Ruddlesden–Popper Sr3Ti2O7 (space group I4/mmm) / r2SCAN / ⟨q_Bader⟩(Sr): 1.61 e / ⟨q_Bader⟩(Ti): 2.33 e / ⟨q_Bader⟩(O): -1.35 e
monoclinic C14H15NO2 (space group P2_1) / r²SCAN+rVV10 / H–N nearest-neighbor distance: 1.01 Å / C–H nearest-neighbor distance: 1.08 Å / nearest-neighbour spacing d(C–C): 1.37 Å / C–O nearest-neighbor distance: 1.42 Å
rhombohedral Rb8IBr4Cl3 (space group R-3m) / r²SCAN+rVV10 shifted to the HSE06 gap / lowest photon energy with direct absorption coefficient α_dir ≥ 1 μm⁻¹: 5.42 eV / computed onset–gap separation (E_onset − E_gap): 0.10 eV / lowest photon energy with direct absorption coefficient α_dir ≥ 10 μm⁻¹: 6.40 eV / α at 589 nm (direct transitions only): 0.00 per μm / ideal solar cell efficiency for a 0.5 μm thick absorber with direct absorption only: 0.0 %
SrRhPdGe2 (space group P4/nmm) / r2SCAN / number of 4d electrons per rhodium atom in filled states: 8.4 / centre of gravity of the occupied Rh 4d states with respect to the Fermi energy: -2.79 eV / number of 4d electrons per palladium atom in filled states: 9.3 / centre of gravity of the occupied Pd 4d states with respect to the Fermi energy: -3.54 eV / number of 4s electrons per germanium atom in filled states: 1.5 / centre of gravity of the occupied Ge 4s states with respect to the Fermi energy: -8.77 eV
orthorhombic Sr3AgAu2 (space group Cmmm) / r2SCAN / optical dielectric constant (real part, 633 nm): -1.2 / imaginary permittivity ε″ at 633 nm: 6.6
Sr2Pd3Al4Si (space group P-4m2) / r2SCAN / average volume of strontium atoms by Bader partitioning: 18.3 Å^3 / average volume of palladium atoms by Bader partitioning: 30.8 Å^3 / average volume of aluminum atoms by Bader partitioning: 10.9 Å^3 / average volume of silicon atoms by Bader partitioning: 27.2 Å^3
orthorhombic Sc6Ni2Al (space group Immm) / r2SCAN / optical dielectric constant (real part, 633 nm): -3.2 / imaginary permittivity ε″ at 633 nm: 18
trigonal TiTa3In2C2 (space group P3m1) / r2SCAN / number of 3d electrons per titanium atom in filled states: 2.8 / centre of gravity of the occupied Ti 3d states with respect to the Fermi energy: -2.64 eV / number of 5d electrons per tantalum atom in filled states: 3.9 / centre of gravity of the occupied Ta 5d states with respect to the Fermi energy: -3.47 eV / number of 5s electrons per indium atom in filled states: 1.1 / centre of gravity of the occupied In 5s states with respect to the Fermi energy: -6.24 eV
Ni9GaSi2 (space group P4/mmm) / r2SCAN / ⟨q_Bader⟩(Ni): -0.15 e / ⟨q_Bader⟩(Ga): 0.46 e / ⟨q_Bader⟩(Si): 0.46 e
Sb4O5F2 (space group P21/c) / r²SCAN+rVV10 / electron effective mass at 26° from the normal to the bc plane: 1.9 m_e / electron effective mass along [010]: 1.9 m_e / effective electron mass at 4° to the [10−1] direction: 3.7 m_e
hexagonal Ca5Pb9MnSi9O33 (space group P-6) / r²SCAN+U / volume: 14.9 Å³/atom; vs lab value: volume 14.93 Å³/atom (diffraction)
Ir2MoSi (space group P4/mmm) / r2SCAN / Ir–Si nearest-neighbor distance: 2.48 Å / nearest-neighbour spacing d(Mo–Mo): 2.81 Å
Y2Co4AlGe3 (space group P-4m2) / r2SCAN / ρλ along the worst axis: 29.3 ×10⁻¹⁶ Ω m²
FeNi2Pd6 (space group Fmmm) / r2SCAN / incompressibility: 184 GPa
C9H7N5 (space group P-1) / r²SCAN+rVV10 / elastic tensor component C24: 6.4 GPa / elastic tensor component C25: 3.1 GPa / elastic tensor component C26: -3.0 GPa / elastic tensor component C34: 1.3 GPa / elastic tensor component C35: -2.2 GPa / elastic tensor component C36: 2.4 GPa
monoclinic Hf3Ni2Rh2As4 (space group Pm) / r2SCAN (remark: metallic, and in good metals electrons carry most of the heat) / ratio of bulk modulus to shear modulus: 2.42 / longitudinal elastic wave velocity (v_l): 4.75 km/s / transverse sound velocity: 2.45 km/s / Debye velocity: 2.75 km/s / Debye temperature θ_D: 321 K / κ_L,min: 0.83 W/mK
tetragonal Ca2FePt3Si4 (space group P-4m2) / r2SCAN / N(E_F): 0.37 per eV per atom
orthorhombic TaPd2 (space group Immm) / r2SCAN / perceptual lightness L*: 76 / a* value: 1 / b* coordinate in CIELAB colour space: 0.00 / chroma C*: 1
monoclinic FeHfCl6 (space group C2/c) / r²SCAN+U+rVV10 / average spin moment m_s per Fe site including the moments it induces: 4 μ_B
cubic Mn2WGa (space group Fm-3m) / r2SCAN / ⟨q_Bader⟩(Mn): 0.27 e / ⟨q_Bader⟩(W): -0.28 e / ⟨q_Bader⟩(Ga): -0.27 e
trigonal LaSc2MgPt2 (space group P-3m1) / r2SCAN / total DOS at the Fermi energy calculated with SOC: 0.76 per eV per atom / spin-orbit-corrected cohesive energy E_coh: 4.92 eV per atom
tetragonal BaIrGa6 (space group P4/mmm) / r2SCAN / elastic tensor component C11: 136 GPa / elastic tensor component C12: 43.0 GPa / elastic tensor component C13: 56.5 GPa / elastic tensor component C33: 125 GPa / elastic tensor component C44: 35.7 GPa / elastic tensor component C66: 35.7 GPa
orthorhombic Sc4Bi3Se (space group Cmmm) / r²SCAN+rVV10 / incompressibility: 70 GPa
tetragonal Ta4NiPt (space group P4/mcc) / r2SCAN / total DOS at the Fermi energy calculated with SOC: 0.72 per eV per atom / spin-orbit-corrected cohesive energy E_coh: 6.99 eV per atom